Calculated properties

ScAsO3 (space group R3c, no. 161) was studied in r2SCAN, where its net magnetic moment equals 0.0 μB/atom.
The (501) surface of Zr4Co4Si7 (space group I4/mmm, no. 139) (non-spin-polarized) was studied in r2SCAN, where its surface energy equals 2.3 J/m2.
As measured, CdSnP2 (I-42d) has a formation enthalpy of -89.8 kJ/mol. Within r2SCAN+rVV10, chalcopyrite cadmium tin diphosphide is found to have a formation energy of -0.2 eV/atom.
Cu2Al2Te3Se (space group C2, no. 5) was studied in r2SCAN+rVV10, where its net magnetic moment equals 0.0 μB/atom.
Within r2SCAN, the (210) surface of CsCl-type ScAl is found to have a work function of 3.7 eV.
Within r2SCAN+rVV10, Y4SbTe3 (space group I4/mmm, no. 139) is found to have a net magnetic moment of 0.0 μB/atom.
Within PBEsol, Mg2Ti5C3 (space group R-3m) is found to have a bulk modulus of 115 GPa.
rubidium tetrafluoroaluminate (space group P4/mbm, no. 127) was studied in r2SCAN, where its net magnetic moment equals 0.0 μB/atom.
Experimentally, SiO2 (amorphous) has a mean surface energy of 0.259 J/m² (296 K, surface enthalpy, dried precipitated silica gel, heat of solution calorimetry). Within r2SCAN, the (010) surface of coesite (SiO2) (space group C2/c) is found to have a surface energy of 1.5 J/m2.
When SnTe (phase not stated) is measured, the band gap is 0.3 eV (8e+20 carriers per cm³, 4.2 K, p-type, tunnelling). Within r2SCAN+rVV10, stannous telluride (space group Cmcm, no. 63) is found to have a calculated band gap of 0.0 eV.
Within r2SCAN+rVV10, Ge2Se3 (space group R-3m) is found to have a net magnetic moment of 0.0 μB/atom.
SrAlSiN3 (space group Cc, no. 9) was studied in the RPA on formation and cohesion (on r2SCAN's orbitals), where its formation energy by the RPA equals -1.41 eV per atom and its cohesive energy by the RPA equals 5.33 eV per atom.
Li3V5O10 (space group P1, no. 1) was studied in r2SCAN+U, where its density equals 4.04 g/cm³ and its energy above competing phases equals 71 meV/atom.
Within r2SCAN, the (001) surface of YPd4Au3 (space group Pmma, no. 51) is found to have a surface energy of 1.2 J/m2.
The (010) surface of La2Rh5B4 (space group Fmmm, no. 69) was studied in r2SCAN, where its work function equals 2.7 eV.
Within an optimally tuned hybrid (PBE-based), LiBaP3O9·3H2O (space group P-1, no. 2) is found to have a tuned share of exact exchange at short range of 45.4 % and a spread of the Wannier function that it's tuned on of 0.75 Å².
ZnAlSbTe (space group Pmm2) was studied in the RPA on the bulk modulus (on r2SCAN's orbitals), where its bulk modulus by the RPA equals 52 GPa.
The (101) surface of chalcopyrite silver aluminum ditelluride was studied in r2SCAN, where its surface energy equals 0.3 J/m2.
CuCrSnTe4 (space group Imma) was studied in r2SCAN, where its net magnetic moment equals 0.0 μB/atom.
Within HSE06, CsInH4 (space group I41/amd, no. 141) is found to have a calculated least direct gap of 5.23 eV.
The (107) surface of Fe3Ir4 (space group I4/mmm, no. 139) was studied in r2SCAN, where its work function equals 5.1 eV.
Y4Co3Ga16 (space group P4/mmm) was studied in r2SCAN, where its volume equals 17 Å³/atom.
As measured, CoPS (pyrite-type derivative, tetragonal) has a band gap of 0.4 eV (298 K). CoPS (space group Pbca) was studied in DD-r2SCANH, where its calculated band gap equals 1.6 eV.
Measurements on TiSi2 (Fddd) find a volume of 14.14 Å³/atom (diffraction). Within revTPSS, C49 TiSi2 (space group Cmcm) is found to have a volume of 14 Å³/atom.
When InO(OH) (Pmn21) is measured, the optical gap is 3.7 eV (at an unstated temperature, by diffuse reflectance, on a powder). Within HSE06, indium oxide hydroxide (space group Pmn21, no. 31) is found to have a calculated least direct gap of 3.61 eV.
Within r2SCAN, barium aluminum pentafluoride (space group P212121, no. 19) is found to have a bulk modulus of 46 GPa.
Within HSE06, CdInSbTe (space group R3m, no. 160) is found to have a calculated least direct gap of 0.82 eV and a calculated band gap with spin-orbit coupling of 0.55 eV.
Rb3Au2Br (space group P4/mmm, no. 123) was studied in HSE06, where its calculated band gap equals 1.2 eV.
Within r2SCAN+U+rVV10, Cu(IO3)2 (space group P21/m) is found to have a volume of 14 Å³/atom.
Within r2SCAN, the (012) surface of Ba4AsS2 (space group Cmcm) is found to have a surface energy of 0.4 J/m2.
Within r2SCAN+rVV10, LaSb3Te6 (space group P21/m, no. 11) is found to have a density of 6.13 g/cm³, an energy above competing phases of 33 meV/atom and a cohesive energy of 3.31 eV/atom.
MgAl2Se2S2 (space group R-3m, no. 166) was studied in r2SCAN, where its formation energy equals -1.3 eV/atom.